With PBE, we obtain for SnGa<sub>4</sub>Ba<sub>4</sub>Se<sub>12</sub> (P-42<sub>1</sub>c) a volume of 30 Å3/atom. In the lab, it shows a volume of 28.69 Å³/atom (153 K, diffraction).
Calculations on Au2HfAl (Fm-3m) with rVV10 yield a volume of 18 Å3/atom.
Calculations on cadmium monoantimonide (CdSb) (Pbca) with rev-vdW-DF2 yield a volume of 29 Å3/atom. Experimentally, it has a volume of 28.46 Å³/atom (diffraction).
Calculations on SnNiCu<sub>2</sub> (Fm-3m) with OFR2 yield a volume of 13 Å3/atom. In experiments on it, the volume is 13.26 Å³/atom (diffraction).
Calculations on gillespite I (FeBaSi<sub>4</sub>O<sub>10</sub>) with r²SCAN+D3 (remark: D3 may have made this false) yield a volume of 14 Å3/atom. Experiment gives it a volume of 14.19 Å³/atom (diffraction).
Calculations on antifluorite dipotassium selenide (Fm-3m) with r²SCAN+D3 yield a volume of 37 Å3/atom. In the lab, K2Se (Fm-3m) shows a volume of 37.69 Å³/atom (diffraction).
With vdW-DF3-opt2, we obtain for graphite (carbon) (P6<sub>3</sub>/mmc) a volume of 9 Å3/atom. In the lab, it shows a volume of 8.82 Å³/atom (diffraction).
With r²SCAN0, we obtain for ErSi2 (P6/mmm) a volume of 18 Å3/atom.
With r²SCAN0, we obtain for alpha-quartz GeO2 (P3121) a volume of 14 Å3/atom. Experiment gives it a volume of 13.54 Å³/atom (298 K, diffraction).
Calculations on Os<sub>2</sub>Sc (P6<sub>3</sub>/mmc) with revTPSS yield a volume of 16 Å3/atom.
With vdW-DF3-opt2, we obtain for Ga<sub>3</sub>Co (P4<sub>2</sub>/mnm) a volume of 16 Å3/atom. Measurements on Ga3Co (P42/mnm) find a volume of 15.33 Å³/atom (diffraction).
With revPBE+D3, we obtain for pyrite-type ruthenia a volume of 10 Å3/atom. Measurements on RuO2 (P42/mnm) find a volume of 10.46 Å³/atom (diffraction).